Simulation summary

crystal  space group  case  theory  remark  result  experiment
Ti<sub>2</sub>ZrN<sub>3</sub>  P-3m1, No. 164  lattice fixed to that of Hf<sub>2</sub>ZrN<sub>3</sub>  DFT (LDA)  -  electronic density of states near the Fermi level (within about 0.4 eV) 0.447 states/eV per atom  -
MgCdSe<sub>2</sub>  P3m1, No. 156  -  DFT (r2SCAN)  -  cell volume per atom 27.6 Å^3/atom  -
BaSnHf<sub>2</sub>O<sub>6</sub>  Pmm2, No. 25  under biaxial strain of +1.6% in the (001) plane, other dimensions fixed  DFT-PBEsol  doubtful  m<sub>h</sub>* (harmonic average over directions) 2.458 m₀  -
NaSn<sub>2</sub>As<sub>2</sub>  R-3m, No. 166  under biaxial strain of +1% in the (0001) plane, other dimensions fixed  DFT-PBEsol  -  electronic density of states near the Fermi level (within about 0.2 eV) 0.336 states/eV per atom; E(ε) − E(0) 1.804 meV atom⁻¹; average in-plane stress (σ<sub>xx</sub> + σ<sub>yy</sub>)/2 (tensile > 0) 1.128 GPa  -
westerveldite (FeAs)  -  +2.4% biaxial strain parallel to (010)  WC  -  largest local spin magnetic moment μ<sub>spin</sub> 1.411 Bohr magnetons  unstrained FeAs (MnP type, Pnma): ordered moment 0.5 μB (for Fe, double helix magnetic order)
VNbS4  P-6m2  -  rVV10  -  cell volume per atom 19.1 Å^3/atom  -
TiW<sub>2</sub>AlCo<sub>8</sub>  P3m1, No. 156  -  SevenNet-l3i5 (machine-learned potential)  -  cell volume per atom 12.0 Å^3/atom  -
Ni<sub>2</sub>GaPO<sub>6</sub>  Cmcm, No. 63  -  PBE+U  -  formation enthalpy -1.91 eV per atom  -
SnSi<sub>2</sub>Ge<sub>3</sub>  C222, No. 21  -  PET-MAD-S 1.6 (machine-learned potential)  -  formation enthalpy 0.05 eV per atom  -
L10 NiFe  -  -  DFT-PBE  -  magnetization M 1.68 μB/atom  Fe0.5Ni0.5 (alloy, Fm-3m): saturation moment per atom 1.56 μB (single crystal, 300 K, disordered, volume magnetization)
phenacite-type Ge<sub>3</sub>N<sub>4</sub>  -  initialized in the P63/m phase  DFT (LDA)  -  cell volume per atom 12.3 Å^3/atom  -
LuInGa<sub>2</sub>O<sub>6</sub>  R3, No. 146  under biaxial strain of +1.6% in the (0001) plane, other dimensions fixed  revPBE+D3(BJ)  -  calculated direct gap E<sub>g</sub>,dir 2.394 eV  -
CaCoO2  P4/mmm  +2% uniaxial strain along [100]  PW91  -  electronic density of states near the Fermi level (within about 0.2 eV) 0.763 states/eV per atom; mean Fermi speed 2.709 10⁵ m/s; spin polarisation near the Fermi level -73.83 %; largest local spin magnetic moment μ<sub>spin</sub> 1.694 Bohr magnetons  -
Zr2Nb2MoC5  R-3m  -  DFT (r2SCAN)  -  electronic density of states near the Fermi level (within about 0.2 eV) 0.320 states/eV per atom  -
NaAg4Sb2  R-3m  -  DFT (r2SCAN)  -  formation enthalpy -0.12 eV per atom  -
Hf<sub>2</sub>GeSiO<sub>8</sub>  I-4, No. 82  -  MACE-MPA-0 (machine-learned potential)  -  cell volume per atom 10.3 Å^3/atom  -
In<sub>6</sub>PAs<sub>5</sub>  P3m1, No. 156  under biaxial strain of +2.4% in the (0001) plane, other dimensions fixed  DFT (r2SCAN)  -  E(ε) − E(0) 13.38 meV atom⁻¹; average in-plane stress (σ<sub>xx</sub> + σ<sub>yy</sub>)/2 (tensile > 0) 2.984 GPa  -
MgHgS<sub>2</sub>  R3m, No. 160  -1.5% biaxial strain parallel to (0001)  DFT (r2SCAN)  without LO-TO splitting  highest optical phonon frequency at Γ 340 cm^-1  -
1T-SnSSe  -  under biaxial strain of +1.6% in the (0001) plane, other dimensions fixed  DFT-PBEsol  -  calculated energy gap 0.63 eV  SnSSe (alloy, P-3m1): band gap 1.59 eV (nanostructure, diffuse reflectance)
Pd3Fe  Pmmn  -  MACE-MPA-0 (machine-learned potential)  -  cell volume per atom 14.8 Å^3/atom  -
VAsO<sub>5</sub>  Pmn2<sub>1</sub>, No. 31  -1.5% biaxial strain parallel to (001)  PBE+D3(BJ)  -  calculated direct gap E<sub>g</sub>,dir 1.793 eV  -
HfZrO<sub>4</sub>  Pmmn, No. 59  under biaxial strain of -3% in the (001) plane, other dimensions fixed  DFT-PBEsol  -  mean nearest-neighbour (NN) spacing 2.043 Å; distance from hafnium to the closest atom in its first coordination shell 2.037 Å; maximum first-shell bond length around hafnium 2.038 Å  -
WSTe  R3m, No. 160  -0.5% biaxial strain parallel to (0001)  PET-OMat-S+D3(BJ) (machine-learned potential)  -  cell volume per atom 20.5 Å^3/atom  -
colquiriite LiCaAlF<sub>6</sub>  -  +1% biaxial strain parallel to (0001)  PET-OMAD-S (machine-learned potential)  -  cell volume per atom 11.7 Å^3/atom  unstrained LiCaAlF6 (P-31c): volume 11.63 Å³/atom (diffraction)